{"compound": "CaLuRh₂", "space_group": "Fm3̄m", "method": "r²SCAN", "average volume per atom [Å³/atom]": 18.8}
{"compound": "HoWSiB2", "space_group": "P21/m", "method": "r²SCAN", "average volume per atom [Å³/atom]": 12.9}
{"compound": "ordered YOI₀.₅Cl₀.₅", "space_group": "P4mm", "method": "r²SCAN+rVV10", "average volume per atom [Å³/atom]": 20.5}
{"compound": "HfMoS", "space_group": "P4/nmm", "method": "r²SCAN+rVV10", "average volume per atom [Å³/atom]": 17.4}
{"compound": "MoNi₂As₃", "space_group": "P6̄m2", "method": "r²SCAN", "average volume per atom [Å³/atom]": 14.8}
{"compound": "LuPt₂Si₂", "space_group": "I4/mmm", "method": "r²SCAN", "average volume per atom [Å³/atom]": 16.7, "expt.": "volume = 16.67 Å³/atom (diffraction)"}
{"compound": "Ra₂Ca₂Bi₂O", "space_group": "I4/mmm", "method": "r²SCAN+rVV10", "average volume per atom [Å³/atom]": 32.6}
{"compound": "Y₂TiSnO₇", "space_group": "Imma", "method": "r²SCAN", "average volume per atom [Å³/atom]": 12.2}
{"compound": "TiHg", "space_group": "P4/nmm", "method": "r²SCAN+rVV10", "average volume per atom [Å³/atom]": 18.7, "expt.": "TiHg (P4/mmm): volume = 18.29 Å³/atom (diffraction)"}
{"compound": "A15 Mo3Sn", "space_group": "Pm-3n", "method": "GGA-PBEsol", "average volume per atom [Å³/atom]": 16.2}
{"compound": "SrLaH₅", "space_group": "P4/mmm", "method": "r²SCAN", "average volume per atom [Å³/atom]": 13.4}
{"compound": "AcPt₂Pb₂", "space_group": "P2₁/m", "method": "r²SCAN", "average volume per atom [Å³/atom]": 25.4}